Mg2GeO4 (Fd-3m, cubic), +3% axial strain along [001] at fixed cross-section; PET-OMAD-S (machine-learned potential) (remark: without LO-TO splitting); top zone-centre optical mode 728 cm⁻¹; vs lab value: unstrained Mg2GeO4 (Fd-3m): highest zone-centre phonon = 777 cm⁻¹ (powder, Raman)
Y2BiO2 (I4/mmm, tetragonal), (100) in-plane biaxial strain of -1.2%; HSE; DOS within ~0.2 eV of E_F 0.101 states/eV per atom; energy difference ΔE with respect to the unstrained lattice 1.455 meV per atom; mean in-plane stress (negative in compression) -1.429 GPa